DFT results

Compound, Space group, System, Method, Remark, Result, experiment
Ni2AuSn2, #156, -, DFT (LDA), -, lowest Γ-point phonon frequency excluding acoustic modes (imaginary reported as negative) 65.00 cm^-1, -
BaSr3H4N4, Imm2, -, DFT-r2SCAN, -, volume per atom 16 Å³ per atom, -
MgTiZn, #129, -, DFT-PBEsol, -, volume per atom 17 Å³ per atom, -
Li2HgSiS3Se, #8, -, WC, -, ΔE_f -0.8 eV atom⁻¹, -
K2EuCdBiSb, #24, -, SevenNet-l3i5 (machine-learned potential), without LO-TO splitting, highest Γ-point phonon frequency 129 cm^-1, -
CdZn3S3Te, #8, -1.5% [100] uniaxial strain, WC, -, E_strained − E_unstrained 0.977 meV per atom; uniaxial tensile stress (negative in compression) -0.898 GPa, -
InAl2P3, #119, under biaxial strain of -1% in the (001) plane, DFT-r2SCAN, -, lattice parameter a 3.925 Å; unit cell dimension c 17.03 Å; D_calc 3.313 g/cm3; avg. NN distance r_NN 2.396 Å; shortest Al–neighbor distance in the first coordination shell 2.368 Å; largest Al–ligand distance in the first coordination shell 2.382 Å, -
ZnO, F-43m, +1.12% shear strain between [001] and [110], DFT-r2SCAN, -, orientation-averaged phonon thermal conductivity at room temperature 51.56 W m⁻¹ K⁻¹; average κ_L at room temperature (isotopically pure) 57.77 W m⁻¹ K⁻¹, "unstrained ZnO (P63mc): thermal conductivity 54 W/(m K) (300 K, handbook value)"
tetragonal PbWO4, -, -, DFT-HSE06, -, lowest Γ-point phonon frequency excluding acoustic modes (imaginary reported as negative) 47.67 cm^-1, -
In4AlAs2P3, Imm2, -, SOGGA, -, ΔE_f -0.2 eV atom⁻¹, -
TiSiO4, #65, -, PET-OMAD-S (machine-learned potential), -, bulk elastic modulus 247 GPa, -
Hf2TiNi, P4mm, -, MACE-MPA-0 (machine-learned potential), -, volume per atom 18 Å³ per atom, -